1. HfTaSnSe6 (space group Cm), at 3 GPa: r2SCAN+D3(BJ) cell parameter a 13.45 Å, lattice constant b 3.631 Å, unit-cell parameter c 8.718 Å, mass density 7.627 g/cm3, mean NN distance 2.607 Å, smallest first-neighbour distance of tantalum 2.555 Å
2. SiNiGe (space group Pnma): r2SCAN-L (remark: doubtful: it includes the strain energy of another functional's geometry) E_f -0.02 eV/atom
3. Sc3Co2Zn (space group P4/mmm): DFT-PBEsol (remark: not the ground state; doubtful) DOS within ~0.2 eV of EF 0.649 states/eV per atom, Voigt–Reuss–Hill shear modulus 45.72 GPa, VRH-averaged elastic modulus E 120.4 GPa, elastic modulus C11 163.8 GPa, elastic modulus C12 92.69 GPa, elastic modulus C13 81.90 GPa
4. Fe2Au3Ge (space group P63/mmc): DFT (r2SCAN) E_f 0.40 eV/atom
5. Gd4PtHg2Ga (space group Pmmm): DFT (r2SCAN) DOS within ~0.2 eV of EF 0.753 states/eV per atom, degree of spin polarisation around EF 23.99 %, largest single-site spin moment (m_max) 7.220 Bohr magnetons
6. alpha-PbO2 (space group Pbcn): SCAN+rVV10 E_f -0.97 eV/atom; vs experimental value: formation enthalpy = -63.2 kcal/mol (α, 298 K)
7. AsSb2Se4 (space group R-3m): PET-MAD-S 1.6 (machine-learned potential) (remark: doubtful: it includes the strain energy of another functional's geometry) E_f -0.10 eV/atom
8. Zn4O3S (space group I-42m), -1.6% uniaxial deformation along [110]: DFT (r2SCAN) volume 13.4 A^3/atom
9. C10H4N4S4 (space group P2_1/c), 6 GPa: DD-RSH-CAM computed direct band gap 2.640 eV; vs experimental value: C10H4N4S4 (P21/c) at ambient pressure: optical gap = 2.61 eV (powder, diffuse reflectance)
10. Cs2SrCdSb2 (space group P-4m2): DFT (LDA) hole conductivity effective mass (directional harmonic mean) 0.690 m_0
11. CoPtNi3Al5 (space group P4mm), P4mm-ordered, unlike-pair fraction 18%: DFT (r2SCAN) volume 12.2 A^3/atom
12. Co2AgAl4 (space group R-3m), spins ferromagnetic: DFT (r2SCAN) DOS within ~0.4 eV of EF 0.454 states/eV per atom, degree of spin polarisation around EF -30.73 %, largest single-site spin moment (m_max) 0.974 Bohr magnetons
13. Ti2Co3Ga (space group R-3m): WC volume 12.6 A^3/atom
14. V2MoTe6 (space group P-6m2): PBEsol+DMFT largest long-lived d-shell local moment in the paramagnetic state 0.794 Bohr magnetons, largest unscreened (instantaneous) d-shell local moment 2.009 Bohr magnetons, ratio of the quasiparticle effective mass to the band mass 1.821
15. Ta3CrAl2C2 (space group P3m1): AM05 computed band gap 0.00 eV
16. Nb3WSi2C6 (space group P3m1): BEEF-vdW volume 12.8 A^3/atom